rSCAN predicts that rock-salt SrS (space group Fm-3m) (remark: without LO-TO splitting) has an ω_max(Γ) of 187 cm-1. Experimentally, it has a zone-centre TO phonon of 194 cm⁻¹ (NaCl type).
SevenNet-0 (machine-learned potential) predicts that Sc2GaN3 (space group P-3m1) (remark: without LO-TO splitting) has an ω_max(Γ) of 648 cm-1.
LDA gives NiW3 (space group Fm-3m) (remark: without LO-TO splitting) an ω_max(Γ) of 193 cm-1.
PBE gives rubidium tin bromide (space group Pm-3m) (+1% isotropic strain within the (111) plane) (remark: without LO-TO splitting) an ω_max(Γ) of 41 cm-1.
PET-OMat-S (machine-learned potential) predicts that La2Al3Pb (space group Pmm2) (remark: without LO-TO splitting) has an ω_max(Γ) of 385 cm-1.
CHGNet 0.3.0 (machine-learned potential) gives Cd2TeSe (space group P-4m2) (remark: without LO-TO splitting) an ω_max(Γ) of 127 cm-1.
PBEsol predicts that zirconium germanate (space group I-4m2) (under an applied pressure of 6 GPa) (remark: without LO-TO splitting) has an ω_max(Γ) of 750 cm-1. In the lab, ZrGeO4 (I41/a) at ambient pressure shows a highest zone-centre phonon of 802 cm⁻¹ (powder, Raman spectroscopy).
PET-MAD-S 1.6 (machine-learned potential) predicts that Sn3S2Te (space group P-3m1) (fixed Pb3S2Te cell) (remark: without LO-TO splitting) has an ω_max(Γ) of 165 cm-1.
PET-OMAD-S (machine-learned potential) predicts that Ta2Hf2CN3 (space group P-6m2) (remark: without LO-TO splitting) has an ω_max(Γ) of 603 cm-1.
PET-OMat-S (machine-learned potential) predicts that Al5P3As2 (space group R3m) (remark: without LO-TO splitting) has an ω_max(Γ) of 456 cm-1.
PBE gives MgZnW2O8 (space group P2) (+1% isotropic strain within the (001) plane) (remark: without LO-TO splitting) an ω_max(Γ) of 866 cm-1.
WC predicts that alpha-lithium aluminum oxide (space group R-3m) (+1% isotropic strain within the (0001) plane) (remark: without LO-TO splitting) has an ω_max(Γ) of 711 cm-1.
PBEsol predicts that GeSiO4 (space group P21) (-1.5% biaxial strain in (001), no Poisson relaxation) (remark: without LO-TO splitting) has an ω_max(Γ) of 1129 cm-1.
r²SCAN predicts that hcp Ir (space group P63/mmc) (remark: without LO-TO splitting) has an ω_max(Γ) of 198 cm-1.
PBEsol gives CsLiTa2O6 (space group Fm-3m) (remark: without LO-TO splitting) an ω_max(Γ) of 876 cm-1.
SevenNet-0 (machine-learned potential) gives Zr2NO (space group R-3m) (remark: without LO-TO splitting) an ω_max(Γ) of 450 cm-1.
PBEsol predicts that an ultrathin sheet of zirconium disulfide (remark: without LO-TO splitting) has an ω_max(Γ) of 342 cm-1.
r²SCAN+D3(BJ) gives MgZn3S4 (space group P3m1) (-1.5% isotropic strain within the (0001) plane) (remark: without LO-TO splitting) an ω_max(Γ) of 413 cm-1.
LDA gives TeSe3 (space group P4/mmm) (uniaxial [001] strain of +0.8%) (remark: without LO-TO splitting) an ω_max(Γ) of 174 cm-1.
PET-OMat-S (machine-learned potential) gives InGaAsP (space group Pmm2) (remark: without LO-TO splitting) an ω_max(Γ) of 306 cm-1.
rigid-ion Morse (force field) gives Sn2GeSiO8 (space group P3m1) (remark: without LO-TO splitting) an ω_max(Γ) of 1067 cm-1.
MACE-MPA-0 (machine-learned potential) predicts that AlNiCu (space group I4mm) (remark: without LO-TO splitting) has an ω_max(Γ) of 291 cm-1.
PET-OMat-S (machine-learned potential) gives Ti3Ir3GeSi2 (space group P-62m) (remark: without LO-TO splitting) an ω_max(Γ) of 425 cm-1.
PBE gives tungsten diarsenide (space group I4/mmm) (remark: without LO-TO splitting) an ω_max(Γ) of 182 cm-1.
MACE-MPA-0 (machine-learned potential) gives Co2NiCu (space group Imm2) (remark: without LO-TO splitting) an ω_max(Γ) of 272 cm-1.
EAM (force field) gives Fe5Co2PdNi2 (space group P4/mmm) (remark: doubtful: it relaxed to a cell whose proportions differ from the given one's by over 8%; without LO-TO splitting) an ω_max(Γ) of 275 cm-1.
PBEsol predicts that GaAlNP (space group P3m1) (-1% isotropic strain within the (0001) plane) (remark: without LO-TO splitting) has an ω_max(Γ) of 545 cm-1.
PET-OMat-S (machine-learned potential) gives Cs2TlMnF6 (space group Fm-3m) (remark: without LO-TO splitting) an ω_max(Γ) of 412 cm-1.
PET-MAD-S 1.6 (machine-learned potential) predicts that RbLuF4 (space group R-3m) (remark: without LO-TO splitting) has an ω_max(Γ) of 468 cm-1.
GFN1-xTB (tight binding) gives wurtzite InP (space group P63mc) (+1.6% uniaxial strain along [1-100], other dimensions held) (remark: without LO-TO splitting) an ω_max(Γ) of 328 cm-1. In the lab, unstrained InP (zinc blende (B3), F-43m) shows a highest zone-centre phonon of 306.9 cm⁻¹ (confocal micro-Raman).
PBEsol gives w-BN (space group P63mc) (+1.5% biaxial strain in the (0001) plane, other dimensions held) (remark: without LO-TO splitting) an ω_max(Γ) of 1099 cm-1. Measurements on unstrained BN (hexagonal, AA' stacking, P63/mmc) find a highest zone-centre phonon of 1367 cm⁻¹ (infrared spectroscopy).
PBEsol predicts that InAlPAs (space group P3m1) (+1% isotropic strain within the (0001) plane) (remark: without LO-TO splitting) has an ω_max(Γ) of 404 cm-1.